First-principles data

formula  symmetry  case  theory  remark  volume per atom [A^3/atom]  experiment
FrRuCl₄F₂  #2  -  DFT-PBEsol  not the ground state; doubtful  25.7  -
Zr₂Pt₂GaP  #122  -  PET-OMat-S (machine-learned potential)  -  19.4  -
FeCo₂PdN  #123  -  SevenNet-0 (machine-learned potential)  -  10.7  -
Ag₃VSSe₃  #160  -  PET-OMAD-S+D3(BJ) (machine-learned potential)  -  25.0  -
In₂BiP  #115  -  PET-OMat-S (machine-learned potential)  -  32.9  -
ordered Ba₀.₅Sr₀.₅NiRuGe₂  #21  -  DFT-PBEsol  -  19.0  -
SrGe₂Br₅Cl  #8  -  DFT (r2SCAN)  -  33.0  -
ScInN2  Amm2  -  DFT (r2SCAN)  -  12.0  -
MgAs2O6  P-31m  -1.6% uniaxial strain along [11-20]  TPSS  -  10.2  -
HfMoGe  #62  uniaxial strain ∥ [010]: +1%  hybrid DFT (HSE06)  -  17.1  -
ordered Cd₀.₅Hg₀.₅Se  #8  biaxially strained by -0.75% in the (001) plane  PET-MAD-S 1.6+D3(BJ) (machine-learned potential)  -  28.7  -
NbCo₅  #65  -  MACE-MPA-0 (machine-learned potential)  -  11.9  -
PdSe₂ (palladium diselenide)  #14  biaxially strained by -2% in the (001) plane  r²SCAN+rVV10  -  21.6  unstrained PdSe2 (Pbca): volume 21.20 Å³/atom (diffraction)
CaMnSe₂O₈  #12  -  r²SCAN0  -  14.0  -
Pd₅Ag  #123  -  hybrid DFT (HSE06)  -  15.4  -
zinc-blende SiGe  F-43m  +1.5% uniaxial strain along [110]  DFT-PBEsol  -  21.4  -
ScTi  #187  superlattice, 1/1 stacking  DFT (LDA)  -  18.9  -
Cu₂HgSnTe₄  #121  -  BEEF-vdW  -  32.2  -
ordered AgGe₂Sb₂.₅As₀.₅  #8  -  hybrid DFT (HSE06)  -  28.8  -
YN (yttrium nitride)  #194  -  optB88-vdW  -  17.1  YN (Fm-3m): volume 14.50 Å³/atom (diffraction)
Ni₂Ta₄S₇O₅  #38  -  DFT (r2SCAN)  -  18.6  -
As2Te5  Fdd2  -  PET-MAD-S 1.6 (machine-learned potential)  -  42.7  -
BaAu₂B₂  #139  -  vdW-DF-cx  -  19.1  -
MgZn3STe3  Pm  -  PET-MAD-S 1.6+D3(BJ) (machine-learned potential)  -  26.7  -
MgZn₂S₃  #156  -  hybrid DFT (HSE06)  -  20.9  -
Li₂B  #166  -  DFT-PBEsol  -  14.2  -
Cu₃Mn  #166  -  hybrid DFT (HSE06)  not the ground state  13.3  -
Ta₃Zr₅  #123  -  DFT (r2SCAN)  -  21.0  -
Bi2S2BrI  Pmm2  -  rev-vdW-DF2  -  33.9  -
SbAsO₄  #88  -  DFT (r2SCAN)  -  12.1  SbAsO4 (P21/m): volume 14.65 Å³/atom (diffraction)
CoN  F-43m  at 6 GPa  AM05  -  9.0  -
TaGaB  #11  -  DFT (LDA)  -  12.2  -